Hg3ZnTe4 (P-4m2), +1.2% biaxial strain in the (001) plane
functional: Stillinger-Weber (force field)
strain energy per atom: 1.586 meV atom⁻¹
mean biaxial stress (tension positive): 0.651 GPa

tetragonal ordered Ga₀.₇₅Al₀.₂₅ (I4/mmm), at 4 GPa
functional: PET-OMat-S (machine-learned potential)
lowest optical-branch frequency at the BZ center (negative for an imaginary mode): 82.51 cm-1

orthorhombic Al₃Ni₃Zr₂Hf (Amm2), +1.5% biaxial strain in the (001) plane
functional: PBEsol
first-shell Al bond distance (max.): 3.020 Å
strain perpendicular to the (001) plane: -1.329 %

zincblende scandium nitride
functional: PET-OMAD-S (machine-learned potential)
B0: 142 GPa
lab value: ScN (Fm-3m): bulk modulus 221 GPa (powder, synchrotron XRD in a diamond anvil cell to 53.9 GPa)

monoclinic AgLiF₂ (Cm)
functional: AM05
electron band mass: 0.76 m0

rhombohedral AlNiAg (R3m)
functional: EAM (force field)
remark: doubtful: it relaxed to a cell whose proportions differ from the given one's by over 8%
volume: 15.1 A^3/atom

monoclinic ordered Mg₀.₅Zn₀.₅CoF₅ (C2)
functional: optB88-vdW
maximum local spin moment: 3.062 μ_B

cubic GaNiMnV (P-43m)
functional: PBE
heat of formation: -0.29 eV/atom